Computed values

FeTaO4 (I4_1md, tetragonal)
functional: r²SCAN+U
maximum altermagnetic spin splitting: 0.60 eV
average altermagnetic (AM) splitting of opposite-spin bands: 0.108 eV

Bi2FeAlO6 (Pc, monoclinic)
functional: r²SCAN+U
atomic volume: 12 Å^3/atom

Li5AuO4 (C2/m, monoclinic)
functional: PBE
atomic volume: 11 Å^3/atom

AcP (Fm-3m, cubic)
functional: r²SCAN
clamped-ion permittivity ε∞ computed with the r2SCAN functional: 14.67

Mo4Ni3Ga2 (I4/mmm)
functional: PBE
modulus of elasticity in shear: 63 GPa
elastic modulus (E): 169 GPa

VOBr (Pmmn)
functional: r²SCAN
magnetization M: 0.0 μB per atom

MnScRuO6 (P312)
functional: r²SCAN
magnetization M: 0.0 μB per atom

Rh3Te2 (Cmcm, orthorhombic)
functional: PBE
magnetization M: 0.0 μB per atom

Ba5PtTlGe (Fmmm, orthorhombic)
functional: PBE
magnetization M: 0.0 μB per atom

CuScW2O8 (C2/m, monoclinic)
functional: HSE06
computed minimum direct band gap: 4.03 eV

PbCdF6 (R-3)
functional: r²SCAN+rVV10
computed energy band gap: 2.4 eV

HgTh2N2S2 (C2/m, monoclinic)
functional: r²SCAN+rVV10
incompressibility: 83 GPa

KVO2 (I-42d, tetragonal)
functional: r²SCAN+U
atomic volume: 16 Å^3/atom

Ba2ScOsO6 (P4/mmm, tetragonal)
functional: r²SCAN
maximum local magnetic moment: 1.21 Bohr magnetons
saturation magnetisation μ_0M_s: 0.00 T
magnetic energy difference ΔE = E_other − EFM (lowest-energy other order): -188.5 meV per magnetic atom

MnRuPt6 (Fm-3m, cubic)
functional: r²SCAN
density ρ: 18.39 g/cm³
decomposition energy (negative if stable): 17 meV atom⁻¹
atomisation energy per atom: 5.71 eV per atom
Fermi-level density of states: 0.92 per eV per atom

YScCo2Ge4 (P2_1/m, monoclinic)
functional: r²SCAN
atomic volume: 17 Å^3/atom

Pb2(SO4)(S2O3) (Cm, monoclinic)
functional: PBE
atomic volume: 18 Å^3/atom

PbSc2Se4 (R-3m)
functional: r²SCAN
magnetization M: 0.0 μB per atom

mu-W6Fe7
functional: r²SCAN
maximum local magnetic moment: 2.63 Bohr magnetons
saturation magnetisation μ_0M_s: 0.00 T
magnitude of the spin polarisation P at the Fermi energy: 0.0 %
magnetic energy difference ΔE = E_other − EFM (lowest-energy other order): -10 meV per magnetic atom

W4Si8N16Se3 (P-1, triclinic)
functional: r²SCAN+rVV10
incompressibility: 82 GPa

Rb2InCrCl6 (P2_1/c, monoclinic)
functional: r²SCAN+U
maximum local magnetic moment: 2.86 Bohr magnetons
saturation magnetisation μ_0M_s: 0.00 T
magnetic energy difference ΔE = E_other − EFM (lowest-energy other order): -11 meV per magnetic atom

Mg4CdTe5 (R3m, rhombohedral)
functional: HSE06
computed minimum direct band gap: 2.56 eV

SmBiPo (Pnma, orthorhombic)
functional: the Hubbard-I limit (on PBEsol, with multiplets scaled to measurement)
unoccupied 4f state energy measured from the Fermi energy: 0.99 eV
Ln valence from DFT+Hubbard-I: 3

LiAl2SbO6 (R3, rhombohedral)
functional: r²SCAN
modulus of elasticity in shear: 102 GPa
elastic modulus (E): 257 GPa